YScAlN3 in C2/m by PET-MAD-S 1.6 (machine-learned potential) => transverse sound velocity v$_t$ of the polycrystalline aggregate 3.731 km s⁻¹, Debye temperature from elastic constants 551.3 K
TaLaO$_4$ in No. 31 by r²SCAN => average volume per atom 24.3 A^3/atom; vs lab value: TaLaO4 (Cmc21): volume = 13.61 Å³/atom (diffraction)
ScInSi$_2$O$_7$ in No. 5 by SevenNet-l3i5 (machine-learned potential) => shear modulus (VRH average) 63.90 GPa, Young's modulus (Voigt–Reuss–Hill average) 168.2 GPa, Poisson's ratio (Voigt–Reuss–Hill average) 0.316, aggregate compressional wave velocity V$_P$ 7.638 km s⁻¹, transverse sound velocity v$_t$ of the polycrystalline aggregate 3.958 km s⁻¹, Debye temperature from elastic constants 574.0 K
witherite (BaCO3) in Pnma by PET-OMat-S (machine-learned potential) => average volume per atom 16.0 A^3/atom; vs lab value: volume = 15.19 Å³/atom (diffraction)
Si$_2$P$_2$O in No. 36, +1% biaxial strain in the (001) plane by HSE06 => calculated direct band gap 2.620 eV
Ti2SiGe in Pmmm, -0.75% biaxial strain in the (001) plane by PBEsol => average volume per atom 14.8 A^3/atom
VScBa$_2$N$_4$ in No. 99, -3.6% biaxial strain in the (100) plane by PBE => lattice parameter c 8.009 angstrom, crystal density 5.520 g/cc, mean nearest-neighbor separation 2.147 angstrom, shortest Ba–neighbor distance in the first coordination shell 2.751 angstrom, longest Ba–neighbour distance in the first coordination sphere 3.413 angstrom, (100) out-of-plane strain 3.816 %
CuPt-ordered Ga2PAs in R3m, at 1 GPa by PBE => average volume per atom 21.9 A^3/atom
GaInAsSb in No. 160 by r²SCAN => average volume per atom 28.7 A^3/atom
CrMoBa$_2$O$_6$ in No. 139 by PBE+U => magnetization M 0.20 Bohr magnetons per atom
W4CS in I-4m2 by PBEsol => formation energy from the elements 0.44 eV per atom
Li2TaNbO6 in R-3 by PBEsol => calculated direct band gap 2.972 eV
HfSe$_2$, freestanding sheet by PBE+D3(BJ) => CBM effective mass 0.31 m0
antifluorite Li$_2$S by PET-OMat-S+D3(BJ) (machine-learned potential) (remark: without LO-TO splitting) => top zone-centre optical mode 410 cm^-1; vs lab value: highest zone-centre phonon = 373 cm⁻¹ (powder, Raman spectroscopy)
Se in No. 152, -1.5% biaxial strain in the (0001) plane by PBE+D3(BJ) (remark: without LO-TO splitting) => top zone-centre optical mode 200 cm^-1; vs lab value: unstrained Se (trigonal, P3121): highest zone-centre phonon = 29.5 meV (A1 mode, Raman)
rock-salt SiC in Fm-3m, +2% biaxial strain in the (001) plane by GFN1-xTB (tight binding) (remark: without LO-TO splitting) => top zone-centre optical mode 397 cm^-1; vs lab value: unstrained SiC (3-layer polytype, F-43m): highest zone-centre phonon = 795 cm⁻¹ (Raman)